{"compound": "Cs2HfBr5I", "space_group": "No. 107", "system": "+1% uniaxial strain along [110]", "method": "PET-OMat-S (machine-learned potential)", "mean atomic volume [A^3/atom]": 41.3}
{"compound": "Al2InP3", "space_group": "No. 182", "method": "r2SCAN", "mean atomic volume [A^3/atom]": 17.8}
{"compound": "MgRu2B2", "space_group": "No. 127", "method": "LDA", "mean atomic volume [A^3/atom]": 10.3}
{"compound": "Ti4CoPd", "space_group": "No. 65", "method": "PBEsol", "mean atomic volume [A^3/atom]": 14.7}
{"compound": "Na3Ag3Sb2", "space_group": "R-3m", "method": "r2SCAN+SOC", "mean atomic volume [A^3/atom]": 25.8}
{"compound": "Cd7Se2Te5", "space_group": "No. 12", "method": "PBEsol", "mean atomic volume [A^3/atom]": 25.7}
{"compound": "rock-salt ZnO", "space_group": "Fm-3m", "system": "-1.5% uniaxial strain along [111]", "method": "PET-OMat-S (machine-learned potential)", "mean atomic volume [A^3/atom]": 10.2, "experiment": "unstrained ZnO (P63mc): volume 11.90 Å³/atom (293 K, diffraction)"}
{"compound": "Li2CuRh3S6", "space_group": "No. 148", "method": "PBEsol0", "mean atomic volume [A^3/atom]": 14.9}
{"compound": "Pt3In", "space_group": "No. 65", "method": "rev-vdW-DF2", "mean atomic volume [A^3/atom]": 16.4, "experiment": "Pt3In (Pm-3m): volume 15.86 Å³/atom (diffraction)"}
{"compound": "InCuHgSiS4", "space_group": "No. 82", "method": "r2SCAN", "mean atomic volume [A^3/atom]": 21.6}
{"compound": "indium monosulfide", "space_group": "No. 63", "method": "HSE12", "mean atomic volume [A^3/atom]": 22.2, "experiment": "InS (Pnnm): volume 23.29 Å³/atom (diffraction)"}
{"compound": "Ag2CdSiSeTe3", "space_group": "No. 8", "method": "SevenNet-l3i5 (machine-learned potential)", "mean atomic volume [A^3/atom]": 30.9}
{"compound": "zinc(II) selenide", "space_group": "No. 59", "method": "PET-OMat-S (machine-learned potential)", "mean atomic volume [A^3/atom]": 25.8, "experiment": "ZnSe (F-43m): volume 22.55 Å³/atom (diffraction)"}
{"compound": "FrRbLuInI6", "space_group": "No. 216", "method": "r2SCAN+D4", "mean atomic volume [A^3/atom]": 48.5}
{"compound": "HfNb3P4", "space_group": "No. 221", "method": "r2SCAN-L", "mean atomic volume [A^3/atom]": 16.7}
{"compound": "InCdVBr6", "space_group": "No. 149", "method": "LDA", "mean atomic volume [A^3/atom]": 28.8}
{"compound": "theta-TaN", "space_group": "P-6m2", "method": "PET-MAD-S 1.6 (machine-learned potential)", "mean atomic volume [A^3/atom]": 10.7, "experiment": "volume 10.78 Å³/atom (diffraction)"}
{"compound": "CuBSSe", "space_group": "No. 24", "method": "PBEsol", "mean atomic volume [A^3/atom]": 15.1}
{"compound": "Ag2TeI4", "space_group": "No. 87", "method": "GFN1-xTB (tight binding)", "mean atomic volume [A^3/atom]": 35.3}
{"compound": "Sc2SbS", "space_group": "R-3m", "method": "SOGGA", "mean atomic volume [A^3/atom]": 20.3}
{"compound": "WZrC2", "space_group": "No. 174", "method": "PBEsol", "mean atomic volume [A^3/atom]": 11.9}
{"compound": "LaRuCuB2", "space_group": "No. 119", "method": "r2SCAN", "mean atomic volume [A^3/atom]": 14.7}
{"compound": "fluorine", "space_group": "No. 14", "method": "HSE06+D3(BJ)", "mean atomic volume [A^3/atom]": 18.5}
{"compound": "PbSn5Se6", "space_group": "No. 12", "method": "PBEsol", "mean atomic volume [A^3/atom]": 26.6}